Calculated properties

At the DFT (PBEsol) level, AlInSc₂N₄ in No. 6 (uniaxial [010] strain of -1%) shows an average volume per atom of 13.3 Å^3/atom.
According to rVV10, 3R-niobium(IV) sulfide ((0001) biaxial strain, ε = -0.5%) has an average volume per atom of 19.9 Å^3/atom.
According to HSEsol, HfCrAs₂ in No. 164 has an average volume per atom of 18.0 Å^3/atom.
According to SG4, SnLi₂Se₃ in No. 44 has an average volume per atom of 25.1 Å^3/atom. As measured, SnLi2Se3 (Cc) has a volume of 25.08 Å³/atom (173 K, diffraction).
At the optPBE-vdW level, PtRuO₄ in No. 65 (6 GPa) shows an average volume per atom of 10.8 Å^3/atom.
At the r2SCAN meta-GGA level, scandium trichloride in No. 221 shows an average volume per atom of 30.6 Å^3/atom. Experiment gives ScCl3 (R-3) a volume of 26.11 Å³/atom (293 K, diffraction).
At the PET-OMAD-S+D3(BJ) (machine-learned potential) level, SnSiO4 in Cmmm shows an average volume per atom of 9.8 Å^3/atom.
At the MACE-MPA-0 (machine-learned potential) level, barium metastannate in No. 148 shows an average volume per atom of 16.9 Å^3/atom. Experiment gives BaSnO3 (Pm-3m) a volume of 13.87 Å³/atom (diffraction).
According to r2SCAN meta-GGA, magnesium monosulfide in No. 136 ((110) biaxial strain, ε = +2%) has an average volume per atom of 24.0 Å^3/atom. In the lab, unstrained MgS (Fm-3m) shows a volume of 17.61 Å³/atom (diffraction).
At the DFT-LDA level, Zn₂CdSeTe₂ in No. 3 (uniaxial [010] strain of +1.2%) shows an average volume per atom of 24.7 Å^3/atom.
At the rev-vdW-DF2 level, K2SnCl2I4 in C2/m shows an average volume per atom of 37.0 Å^3/atom.
At the DFT (PBEsol) level, Fe₂Sr₂OS₂Cl₂ in No. 139 (uniaxial [001] strain of +2%) shows an average volume per atom of 18.7 Å^3/atom.